Computed values

crystal; space group; case; functional; remark; result; lab value
C14 TiMn2; -; +1.5% uniaxial strain along [1-100]; PET-OMAD-S (machine-learned potential); -; "ΔE vs. the undeformed cell 1.230 meV/atom; uniaxial tensile stress (negative in compression) 2.144 GPa"; -
SrCr2As2; I4/mmm, No. 139; +3.6% uniaxial strain along [001]; PET-OMat-S (machine-learned potential); doubtful: it relaxed to a cell whose proportions differ from the given one's by over 8%; "ΔE vs. the undeformed cell 4.217 meV/atom; uniaxial tensile stress (negative in compression) 1.927 GPa"; -
rhombohedral perovskite LaAlO3; -; +1% biaxial strain in the (11-20) plane; DFT-PBEsol; -; V/N 10.9 A^3/atom; unstrained LaAlO3 (R-3c): volume 10.85 Å³/atom (diffraction)
CuAu-ordered AlGaAs2; -; -3% biaxial strain in the (110) plane; DFT-PBEsol; -; V/N 22.1 A^3/atom; -
ZrHfTi2O8; P-1; +1% biaxial strain in the (001) plane; CHGNet 0.3.0 (machine-learned potential); -; "ΔE vs. the undeformed cell 2.125 meV/atom; direction-averaged in-plane stress σip (positive for tension) 2.845 GPa"; -
TiBiAl2O6; R3; -; DFT-PBE; -; net magnetic moment μ 0.10 μB/atom; -
Y2Al5N7; R-3m, No. 166; -; DFT (LDA); -; reciprocal of the direction-averaged inverse hole effective mass 0.444 mₑ; -
NbW6; C2/m, No. 12; -; DFT-PBE; -; "smallest first-neighbour distance of niobium 2.767 angstrom; longest Nb–X distance (X = first-shell neighbor) 2.803 angstrom"; -
GaAlO3; Pmn2_1, No. 31; -; DFT-PBEsol; -; "a 3.059 angstrom; cell length b 4.699 angstrom; c-axis lattice parameter 9.871 angstrom; crystallographic density Dx 3.387 g/cm3; average distance from each atom to its closest neighbor 1.742 angstrom"; -
Ga2Al4AsPSb4; P3m1, No. 156; -0.8% biaxial strain in the (0001) plane; DFT-PBE; -; "ΔE vs. the undeformed cell 1.422 meV/atom; direction-averaged in-plane stress σip (positive for tension) -0.998 GPa"; -
Sc2VIr5C2; P4/mbm, No. 127; -; DFT-PBE; -; formation energy from the elements -0.23 eV per atom; -
Ge3SiO8; P2/m, No. 10; +1.6% biaxial strain in the (010) plane; DFT-PBEsol; -; V/N 9.3 A^3/atom; -